Simulation summary

tetragonal CdBaAsF (space group P4/nmm, no. 129) | r2SCAN (remark: doubtful) | c lattice constant 9.576 Å; vs experimental value: c = 9.547 Å (powder)